Computed values

Ca2Pb3SnSb2 in P-4m2, +0.75% shear strain between [110] and [001] by LDA → density of electronic states g(E) within roughly 0.2 eV on either side of the Fermi level 0.556 states/eV per atom
Al2PAs in P3m1 by HSE06 → calculated Eg^dir 2.686 eV
K2PtCl6-type HfRb2Cl6 by LDA → volume 25.8 Å^3/atom
cubic perovskite CaCsF3 by r2SCAN → B0 56 GPa; vs expt.: bulk modulus = 50.9 GPa (from measured elastic constants)
cubic SrHfO3 in Pm-3m, +1.6% uniaxial strain along [110] by PBE → calculated Eg 3.63 eV; vs expt.: unstrained SrHfO3 (cubic perovskite, Pm-3m): band gap = 6.1 eV
In2Ni3Cu3Sb2 in Pmm2, -1.2% isotropic strain within the (001) plane by PBEsol → calculated Eg 0.00 eV
Zn2SnGeN4 in Pc by PET-OMat-S (machine-learned potential) → lowest Γ-point phonon frequency excluding acoustic modes (imaginary reported as negative) 106.2 cm-1
rhombohedral GaF3 by LDA → calculated Eg 4.96 eV; vs expt.: band gap = 9.6 eV (rhombohedral)
MoW3Se6Te2 in P3m1, -0.75% isotropic strain within the (0001) plane by rev-vdW-DF2 → conduction-band effective mass 0.51 mₑ
Pb6C5Ge in P3m1 by rev-vdW-DF2 → density of electronic states g(E) within roughly 0.4 eV on either side of the Fermi level 0.229 states/eV per atom
AlScO3 in R3c, pressure: 5 GPa by r2SCAN → calculated Eg^dir 5.518 eV
Ga3AlN2As2 in Cm by r2SCAN → density of electronic states g(E) within roughly 0.2 eV on either side of the Fermi level 0.025 states/eV per atom
Ni2Mo in P63/mmc by EAM (force field) → volume 12.8 Å^3/atom
Sn2GeSi in P-4m2 by PBEsol → volume 27.7 Å^3/atom
Fe4Ni3 in C2/m by PBEsol → ρ 8.581 g/cc, mean NN distance 2.385 Å, cell length a 12.31 Å, unit-cell edge length b 2.410 Å, unit cell dimension c 5.878 Å, β angle of the conventional unit cell 117.5 deg
V4Co7CuO16 in Pmm2 by PBE+U → volume 10.9 Å^3/atom